First-principles data

* Al2PAs(11-20) surface in R3m, 17.8 Å film: PW91 (remark: doubtful: it includes the strain energy of another functional's geometry) surface energy γ 0.8 J/m2
* Ti3ZrO8 in C222: DFT (PBE) cell length a 5.448 Å, unit-cell edge length b 10.03 Å, c lattice constant 5.456 Å, ρ_calc 4.042 g cm⁻³, average nearest-neighbor distance 1.956 Å, avg. distance from Ti to its 6 NNs 1.980 Å
* As in Cmce, ultrathin sheet, 2 layers: DFT-LDA (remark: doubtful) average DOS within approximately ±0.2 eV of the Fermi level 0.049 states/eV per atom
* Ti in P6/mmm, (10-10) surface, 12.9 Å film: DFT (PBE) surface energy γ 2.1 J/m2; vs lab value: Ti (P63/mmc): mean surface energy = 1.7 J/m²
* rhombohedral Bi in R-3m: PET-OMat-S (machine-learned potential) cell volume per atom 37 A^3/atom; vs lab value: volume = 34.99 Å³/atom (4 K, diffraction)
* Ca3BN3 in P4/mmm: HSE06@PBE computed VBM–CBM gap 1.6 eV
* Zn2GeSiN4 in Pc, neutral vacancy on the zinc sublattice (site 1 of 2), 32-atom cell: DFT (PBE) computed largest spacing between adjacent energy levels near the Fermi level 2.179 eV, computed HOMO-LUMO energy gap ΔEHL 0.000 eV
* Os2LuSi2 in I4/mmm: PET-MAD-S 1.6 (machine-learned potential) cell volume per atom 16 A^3/atom
* rock-salt CsF in Fm-3m: DFT (PBEsol) static k value 10; vs lab value: static permittivity = 8.108 (300 K)
* Ni2Fe3(110) surface in I4/mmm, 3.5 Å film: PET-OMat-S (machine-learned potential) surface energy γ 2.5 J/m2
* Hf3SSe5 in P3m1, hafnium-site tin (site 1 of 3), 1 in 12: PET-OMAD-S+D3(BJ) (machine-learned potential) substitution energy 3.5 eV
* CoMnTi2 in P4/mmm: DFT (PBEsol) (remark: without LO-TO splitting) ω_max(Γ) 360 cm-1
* α-Sn in Fd-3m: PET-MAD-S 1.6 (machine-learned potential) cell volume per atom 36 A^3/atom; vs lab value: volume = 34.19 Å³/atom (diffraction)
* Sn6WMo2 in C222: PET-OMAD-S (machine-learned potential) K0 138 GPa
* Al5Cu3Ni2(010) surface in Cm, 6.0 Å film: DFT (PBEsol) average nearest-neighbor distance 2.421 Å, geometric slab thickness excluding atomic radii 4.159 Å, shortest interatomic distance 2.363 Å
* Al4PAsSb2(11-20) surface in R3m, 4.2 Å film: DFT (PBE) conduction band minimum below the vacuum level 3.7 eV
* fluorite-type Al2Cu in Fm-3m, (110) surface, 6.1 Å film: MACE-MPA-0 (machine-learned potential) surface energy γ 1.1 J/m2
* ZnHg2S2Se(11-20) surface in P3m1, 10.4 Å film: DFT (PBE) ionization potential (IP) 5.6 eV
* InSbSeTe2 in R3m, sheet, 1 layer: r²SCAN+D3(BJ) (remark: doubtful) ionization potential (IP) 5.6 eV
* C40 NbSi2(0001) surface in P6_222, 8.8 Å film: PET-MAD-S 1.6 (machine-learned potential) surface energy γ 2.3 J/m2
* InAlN2 in P3m1: PBE+rVV10L computed minimum direct band gap 0.942 eV; vs lab value: Al0.5In0.5N (alloy, wurtzite, P63mc): optical gap = 2.56 eV (film, sputtered on sapphire, degenerate n-type 10^20-10^21 cm-3, Burstein-Moss shifted)
* Sn2TiS3Se3 in R3, ultrathin sheet, 2 layers: r²SCAN+rVV10 (remark: doubtful) ionization potential (IP) 6.4 eV
* NbRu2Al in P4/mmm, (110) surface, 6.5 Å film: MS2 average DOS within approximately ±0.2 eV of the Fermi level 0.684 states/eV per atom
* Al6MoTi in C2/m: PET-OMat-S (machine-learned potential) (remark: without LO-TO splitting) ω_max(Γ) 365 cm-1